Crystal; Symmetry; System; Functional; Remark; Highest optical phonon frequency at Γ [cm⁻¹]; experiment
H3PS4; Cm, no. 8; -; MACE-MPA-0+D3(BJ) (machine-learned potential); without LO-TO splitting; 2425; -
C5H5BrClN; Pca21; at 1 GPa; PET-OMat-S+D3(BJ) (machine-learned potential); without LO-TO splitting; 3177; -
C24H12Cl4N4O2S8; P-1; at 0.5 GPa; r2SCAN+D3(BJ); without LO-TO splitting; 3283; -
V2Ti4W2Ta; C2/m, no. 12; -; PBEsol; without LO-TO splitting; 264; -
CuW2Ta2; I4/mmm, no. 139; -; HSE06; without LO-TO splitting; 199; -
OsAc2KSe6; Fm-3m, no. 225; -; LDA; "doubtful; without LO-TO splitting"; 332; -
BiAu2Sr2; Immm, no. 71; -; MACE-MPA-0 (machine-learned potential); "doubtful: it relaxed to a cell whose proportions differ from the given one's by over 8%; without LO-TO splitting"; 117; -
V4W5; I4/mmm; -; PET-OMat-S (machine-learned potential); without LO-TO splitting; 301; -
C6H14Fe2N4O4Te2; P-1; -; rVV10; without LO-TO splitting; 3044; -
Ca4NiAg3; Pmm2; -; PET-OMat-S (machine-learned potential); without LO-TO splitting; 193; -
Ga3NbSc4; I4/mmm, no. 139; -; MACE-MPA-0 (machine-learned potential); without LO-TO splitting; 233; -
CoZnNaH6; P312, no. 149; -; SevenNet-0+D3(BJ) (machine-learned potential); without LO-TO splitting; 1658; -
Sb4TeSe3Cl4; P3m1; -; rVV10; without LO-TO splitting; 205; -
IrNi3Co4; P2/m, no. 10; -; SevenNet-l3i5 (machine-learned potential); without LO-TO splitting; 318; -
AlMg2O4; I4/mmm, no. 139; -; SevenNet-l3i5 (machine-learned potential); without LO-TO splitting; 785; -
SnO2; P21/c; -; r²SCAN; without LO-TO splitting; 830; SnO2 (rutile, P42/mnm): highest zone-centre phonon = 779.2 cm⁻¹ (powder, Raman)